SrCaPt (space group F-43m, No. 216), neutral Pt vacancy, 48-atom cell, from the pure elements by LDA (remark: doubtful: it includes the strain energy of another functional's geometry) → defect formation energy 1.9 eV
ordered Hf0.5Zr1.5Au (space group P4mm, No. 99) by SevenNet-l3i5 (machine-learned potential) → lowest optical phonon at the zone centre (negative if imaginary) 50.63 cm⁻¹
Li3TiCo8Si4 (space group Pm-3m, No. 221) by PET-OMat-S (machine-learned potential) → volume 11 Å³ per atom
Mn2AlSi (space group P4/mmm) by r²SCAN → volume 12 Å³ per atom
UNI (space group P4/nmm, No. 129) by rVV10 → volume 24 Å³ per atom [experiment: volume 24.43 Å³/atom (diffraction)]
Mg2Pb5S7 (space group C2/m, No. 12), neutral S interstitial, 42-atom cell by r²SCANh → calculated widest gap near the Fermi level 0.914 eV, calculated gap between filled and empty levels 0.914 eV
Sr2MnTeO6 (space group I4/m, No. 87) by r²SCAN+rVV10 (remark: not the ground state) → largest spin moment on one atom 4.291 μB
K2TeBr4I2 (space group C2/m), neutral I-on-Te antisite, 36-atom cell, from the pure elements by r²SCAN → defect formation energy 2.5 eV
PdAu2Sn2Sb2 (space group C2/m), (110) surface, 3.9 Å film by PBEsol → density of states within about 0.2 eV of the Fermi level 0.283 states/eV per atom
Co2PtNi2, (001) film, about 8 Å thick ({110} on the underlying tetragonal axes) by HSE06 → calculated band gap 0.0 eV
PtSn2V2Se10 (space group Cm, No. 8), two-dimensional (2D) nanosheet, 1 layer by r²SCAN+rVV10 (remark: not the ground state) → cleavage energy 0.3 J/m²
Nb5V (100) (space group C2/m, No. 12), 14.5 Å film by r²SCAN → surface energy 2.3 J/m²
SrMg2CrN4 (space group Pmn2_1, No. 31) by r²SCAN → volume 14 Å³ per atom
TiMoAlN (space group P-3m1), neutral Ti-on-Mo antisite, 32-atom cell by HISS → density of states within about 0.4 eV of the Fermi level 0.397 states/eV per atom
Hf4ZnGa (space group P4/mcc, No. 124), Tl dopant on a Ga site, 1 in 4 by PBEsol → substitution energy 1.8 eV
SiO2 (space group Ibam), Se substituting for Si (site 1 of 2), 1 in 12 by DD-r²SCANH → calculated widest gap near the Fermi level 7.543 eV, calculated gap between filled and empty levels 7.543 eV [experiment: undoped SiO2 (amorphous, fused silica): band gap 8.9 eV]
CaLa6Te8 (space group I4/mmm, No. 139) by r²SCAN (remark: doubtful) → density of states within about 0.4 eV of the Fermi level 0.449 states/eV per atom
La4SnPbO10 (space group P2/m, No. 10) by HSE06 → calculated band gap 2.8 eV
Ru5AuGa6 (space group Immm), (001) surface, 19.1 Å film by PBEsol → density of states within about 0.2 eV of the Fermi level 0.620 states/eV per atom
ordered PbS0.5Se0.25Te0.25 (space group Pm, No. 6), neutral Se vacancy, 32-atom cell, from the pure elements by HSE06 (remark: doubtful: it includes the strain energy of another functional's geometry) → defect formation energy 2.4 eV
VPd5As (space group P4/mmm), Zn substituting for Pd (11-fold site), 1 in 20 by HSE06 → density of states within about 0.4 eV of the Fermi level 0.263 states/eV per atom, spin polarisation near the Fermi level 28.08 %, net spin moment of the cell 10.08 μB, largest spin moment on one atom 2.484 μB
CsTlO2 (space group R-3m, No. 166) by WC → mean electron mass 0.28 electron masses
Hf3TaSe8 (space group P-3m1, No. 164), neutral Hf interstitial, 36-atom cell by r²SCAN+D3(BJ) → density of states within about 0.4 eV of the Fermi level 0.254 states/eV per atom
MgSc2Al9 (space group P4/mmm, No. 123), Hf dopant on a Sc site, 1 in 8 by r²SCAN+SOC → density of states within about 0.4 eV of the Fermi level 0.359 states/eV per atom
VIr5 (space group Cmmm, No. 65) by r²SCAN → volume 14 Å³ per atom
Ca3YAl8 (space group P3m1, No. 156), neutral B interstitial, 36-atom cell by HISS → density of states within about 0.4 eV of the Fermi level 0.377 states/eV per atom
PdAg2F5 (space group P-1, No. 2), neutral Pd vacancy, 32-atom cell by mBEEF (remark: doubtful: the moment doesn't fit the electron count, so bands are partly filled on this k-mesh) → calculated widest gap near the Fermi level 0.462 eV, calculated gap between filled and empty levels 0.000 eV
ordered In0.5Al0.5P0.375As0.625 (space group Cm, No. 8), neutral P on the As site (site 2 of 5), 32-atom cell, from the pure elements by LDA (remark: doubtful: it includes the strain energy of another functional's geometry) → defect formation energy -0.1 eV
HfTa2TiSe8 (space group Cm), sheet, 2 layers by r²SCAN+SOC → density of states within about 0.2 eV of the Fermi level 0.444 states/eV per atom
Nb2Sn3 (space group Cmce) by PBEsol → density of states within about 0.4 eV of the Fermi level 0.573 states/eV per atom
CuIn3 (110) (space group P2_1/m, No. 11), 3.5 Å film by r²SCAN → surface energy 0.6 J/m²
Sr2CdAs2 (100) (space group Cmc2_1, No. 36), 8.8 Å film by PBEsol → surface energy 0.9 J/m²